## La2ZnNiS5 (Pnma)
r²SCAN+rVV10 results
cell volume per atom: 20.0 Å³/atom

## LaMg2GaO5 (P-1)
r²SCAN+rVV10 results
cell volume per atom: 11.7 Å³/atom

## Cu3TiO4 (C2/m)
r²SCAN+U results
cell volume per atom: 11.9 Å³/atom

## Hf2Te (P-3m1)
r²SCAN+D4 results
cell volume per atom: 23.6 Å³/atom

## arsenolite (arsenic(III) oxide) (Fd-3m)
HSE06+D3 results
cell volume per atom: 16.2 Å³/atom
measured: volume = 16.97 Å³/atom (295 K, diffraction)

## copper(I) chromite (R-3m)
DFT-HSE06 results
cell volume per atom: 10.9 Å³/atom
measured: volume = 10.91 Å³/atom (diffraction)

## CoTiMoS6 (P2/m)
r²SCAN+rVV10 results
cell volume per atom: 18.3 Å³/atom

## CsPbAsSe3 (P213)
DFT-r2SCAN results
cell volume per atom: 38.7 Å³/atom